Computed values

We ran SevenNet-0 (machine-learned potential) on CaLa2InS (space group P4/mmm) (remark: without LO-TO splitting) and found that its highest phonon wavenumber at q = 0 (without LO–TO splitting) is 360 1/cm.
We ran r2SCAN on tetragonal NiRbSe2 (space group I-4m2) and found that its mean density of states in a window of roughly ±0.2 eV centred on E_F is 0.678 states/eV per atom and its avg. Fermi velocity v_F is 4.070 10⁵ m/s.
When tetragonal Al2S3 (space group I41md) is calculated with AM05, the maximum zone-centre vibrational frequency of the computational cell is 535.3 1/cm.
We ran AM05 on Y3InN (space group Pm-3m) (remark: without LO-TO splitting) and found that its highest phonon wavenumber at q = 0 (without LO–TO splitting) is 414 1/cm.
When cubic PdV2 (space group Fd-3m) is calculated with PET-OMat-S (machine-learned potential), the Hill-averaged shear modulus G_H is 70.15 GPa, the aggregate Young's modulus Y (VRH) is 183.4 GPa, the energy difference ΔE with respect to the P4/nmm phase is 102.3 meV per atom, the ν_VRH is 0.307, the longitudinal wave speed c_L in a polycrystal is 5.520 km s⁻¹ and the polycrystalline transverse sound velocity is 2.912 km s⁻¹.
We ran HSE12s on In4NPAs2 (space group P-42m) and found that its calculated bandgap is 0.00 eV.
We ran SevenNet-l3i5+D3(BJ) (machine-learned potential) on tetragonal ZnBeGe2As4 (space group I-4) (uniaxial [110] strain of -0.5%) and found that its lowest optical phonon frequency at Γ (imaginary shown as negative) is 70.44 1/cm.
When orthorhombic Zn3PdNi2Sc6 (space group Cmmm) is calculated with PBEsol, the B_0 is 99 GPa.
When cubic Ru3LuB (space group Pm-3m) (cell parameters taken from HfRu3B) is calculated with SevenNet-l3i5 (machine-learned potential), the lowest optical phonon frequency at Γ (imaginary shown as negative) is -45.61 1/cm.
When TaPdSi (space group Pnma) is calculated with LDA (remark: doubtful: it includes the strain energy of another functional's geometry), the E_form is -0.67 eV atom⁻¹.
When tetragonal CdAg2Se4 (space group I41/a) (at a pressure of 4 GPa) is calculated with r2SCAN (remark: doubtful: the cell's symmetry or starting geometry may have kept it from a lower structure; without LO-TO splitting), the highest phonon wavenumber at q = 0 (without LO–TO splitting) is 256 1/cm.
When monoclinic Cu3AgO2 (space group P2) is calculated with r2SCAN, the average Ag-site bond length (2 nearest neighbors) is 2.146 angstrom.
We ran MACE-MPA-0 (machine-learned potential) on tetragonal Al2ZnCu3 (space group P4/mmm) and found that its lowest optical phonon frequency at Γ (imaginary shown as negative) is 99.44 1/cm.
When Sn2AsS (space group R-3m) is calculated with MS-PBEl, the calculated bandgap is 0.00 eV.
We ran HSE06+BSE on B3 MgTe (+0.8% (001) biaxial strain) and found that its n_BSE(589 nm) is 2.779.
We ran HSE06 on trigonal MgBa2H6 (space group P-3m1) and found that its calculated bandgap is 3.89 eV.
When trigonal PbTlYI6 (space group P312) is calculated with HSE06, the calculated lowest direct bandgap is 3.986 eV and the orientationally averaged effective hole mass (harmonic average) is 2.130 mₑ.
When tetragonal Mg2RbCsAs2 (space group P4mm) (cell parameters taken from CsRbMg2P2) is calculated with DD-r2SCANH, the calculated lowest direct bandgap is 2.536 eV.
When rhombohedral Ba2CaBr6 (space group R-3m) is calculated with HSE06, the calculated lowest direct bandgap is 5.333 eV.
We ran HSE06 on tetragonal AgPtSr2N (space group P4/mmm) and found that its lowest optical phonon frequency at Γ (imaginary shown as negative) is 44.00 1/cm.
We ran rVV10 on HgAt2 (space group P42/nmc) and found that its second-order elastic constant C44 is 7.97 GPa and its ν_VRH is 0.363.
We ran r2SCAN on tetragonal ZnCdTe2 (space group I-42d) and found that its static k value is 10.8.
We ran PET-MAD-S 1.6 (machine-learned potential) on In2GaAsPSb (space group Cm) (+2.25% shear strain between [100] and [010]) (remark: without LO-TO splitting) and found that its highest phonon wavenumber at q = 0 (without LO–TO splitting) is 334 1/cm.
When tetragonal Pt2Si (uniaxial [001] strain of -1%) is calculated with MACE-MPA-0 (machine-learned potential), the lowest optical phonon frequency at Γ (imaginary shown as negative) is 148.2 1/cm.
We ran PBEsol on In2Ga4As3Sb3 (space group P3m1) and found that its Hill-averaged shear modulus G_H is 29.60 GPa, its aggregate Young's modulus Y (VRH) is 75.21 GPa, its second-order elastic constant C11 is 98.86 GPa, its second-order elastic constant C12 is 35.78 GPa, its second-order elastic constant C13 is 28.40 GPa and its second-order elastic constant C33 is 108.4 GPa.
When triclinic Lu3LaS4TeSe (space group P1) is calculated with r2SCAN (remark: doubtful), the orientationally averaged effective hole mass (harmonic average) is 0.877 mₑ.
We ran r2SCAN+D3(BJ)-ATM on monoclinic V2CdZnCu2O8 (space group C2/m) (remark: without LO-TO splitting) and found that its highest phonon wavenumber at q = 0 (without LO–TO splitting) is 846 1/cm.
We ran PBEsol on trigonal Zr6C2B (space group P-31m) (cell parameters taken from Zr6C2N) and found that its ρ(300 K) is 42.0 micro-ohm cm.
When tetragonal ReWTa4 (space group P4/mmm) is calculated with HSE06, the mean density of states in a window of roughly ±0.2 eV centred on E_F is 0.544 states/eV per atom.
When half-Heusler SnPdHf (space group F-43m) (+1.2% (111) biaxial strain) is calculated with r2SCAN, the calculated lowest direct bandgap is 1.484 eV.
We ran MACE-MPA-0 (machine-learned potential) on orthorhombic Li2NaS9 (space group Imm2) (remark: doubtful: it relaxed to a cell whose proportions differ from the given one's by over 8%; without LO-TO splitting) and found that its highest phonon wavenumber at q = 0 (without LO–TO splitting) is 479 1/cm.
We ran PBEsol on WC-type ZrTe (uniaxial [11-20] strain of +1.5%) and found that its cell volume per atom is 23.4 Å3/atom. In the lab, unstrained ZrTe (P-6m2) shows a volume of 23.68 Å³/atom (diffraction).